| Crystal | Space group | System | Theory | Remark | Volume per atom [Å³/atom] | experimental value |
|---|---|---|---|---|---|---|
| wurtzite BP | P63mc | - | PBEsol | - | 11.5 | BP (F-43m): volume = 11.77 Å³/atom (diffraction) |
| Hf4ZrC4N | R3m | - | PBE | - | 12.5 | - |
| ordered MoS1.5Se0.5 | P3m1 | +1% strain applied along the [1-100] axis | PBE+D3(BJ) | - | 18.0 | - |
| C15 CaNi2 | - | biaxial ε∥ = -1.2%, (001) plane | LDA | - | 13.9 | - |
| Ni4ZnPb | P-6m2 | - | PET-OMat-S (machine-learned potential) | - | 13.5 | - |
| silver | Fm-3m | - | AM05 | - | 16.8 | volume = 16.87 Å³/atom (diffraction) |
| TiO2 | Pca21 | at 6 GPa | PBE | - | 10.2 | TiO2 (P42/mnm) at ambient pressure: volume = 10.39 Å³/atom (300 K, diffraction) |
| Ge2STe | Pm | -0.8% biaxial strain in the (001) plane | LDA | - | 23.1 | - |
| Cs6CuAgO2 | P-6m2 | biaxial ε∥ = -0.5%, (0001) plane | PET-OMat-S (machine-learned potential) | - | 42.3 | - |
| In2GaP3 | I-4m2 | biaxial ε∥ = -3%, (001) plane | r2SCAN | - | 23.1 | - |
| YSc2Ga3N6 | P3m1 | pressure: 3 GPa | SevenNet-0 (machine-learned potential) | - | 11.0 | - |
| wurtzite indium nitride | P63mc | +1.5% strain applied along the [0001] axis | vdW-DF-cx | - | 16.2 | unstrained InN (P63mc): volume = 15.39 Å³/atom (diffraction) |
| Sr2HfSnO6 | C2/m | pressure: 4 GPa | MACE-MPA-0 (machine-learned potential) | - | 13.4 | - |
| gallium(II) sulfide | P-6m2 | - | optB88-vdW | - | 22.3 | GaS (P63/mmc): volume = 21.57 Å³/atom (diffraction) |
| 3R-MoSSe | - | -1% strain applied along the [11-20] axis | GFN1-xTB (tight binding) | - | 18.5 | - |
| ordered Mg0.375Hg0.625Se0.25Te0.75 | R3m | - | LDA | - | 31.4 | - |
| Sr2TiN2F2 | I4/mmm | pressure: 10 GPa | PBE | - | 14.0 | - |
| GeSi2 | P3m1 | - | Tersoff (force field) | - | 20.8 | - |
| InAlN2 | P3m1 | +1.5% biaxial strain in the (0001) plane | r2SCAN+D3(BJ) | - | 13.1 | - |
| K4ZnSb2 | C2221 | - | WC | - | 37.8 | - |
| KScPb2S6 | Amm2 | - | MACE-MPA-0 (machine-learned potential) | - | 33.7 | - |
| Fe3P2O10 | C2/m | +2% strain applied along the [100] axis | MACE-MPA-0 (machine-learned potential) | - | 12.0 | - |
| HfNbCN | R3m | -1.5% strain applied along the [1-100] axis | LDA | - | 11.0 | - |
| Ga4TeSe3 | P3m1 | - | PBE+D3(BJ) | - | 25.9 | - |
| c-sodium thioantimonate | - | - | PBEsol | - | 22.4 | Na3SbS4 (P-421c): volume = 23.39 Å³/atom (diffraction) |
| Sn2Si3CGe4 | R3m | biaxial ε∥ = -1.5%, (0001) plane | PET-OMAD-S (machine-learned potential) | - | 20.9 | - |
| Ga5YN6 | Cm | - | vdW-DF-C09 | - | 12.6 | - |
| silicon pyrophosphate | P63/m | - | MACE-MPA-0 (machine-learned potential) | - | 12.0 | SiP2O7 (P21/c): volume = 10.88 Å³/atom (diffraction) |
| spinel magnesium chromite | - | -1.6% strain applied along the [111] axis | rigid-ion Morse (force field) | not the ground state | 10.5 | unstrained MgCr2O4 (Fd-3m): volume = 10.33 Å³/atom (diffraction) |
| ZrRuCo5Ge6 | Cmm2 | -3% biaxial strain in the (010) plane | MACE-MPA-0 (machine-learned potential) | - | 13.2 | - |
| CsCl-type LiHg | Pm-3m | +1.5% strain applied along the [110] axis | rVV10 | - | 19.1 | unstrained LiHg (Pm-3m): volume = 17.76 Å³/atom (diffraction) |
| NbPbS2 | P63/mmc | - | PET-OMAD-S (machine-learned potential) | - | 21.3 | - |